C6H12N2O8S2 (P-1): theory against experiment

Volume
- lab: 9.62 Å³/atom (100 K, diffraction)
- calculated, r2SCAN+rVV10: 9.37 Å³/atom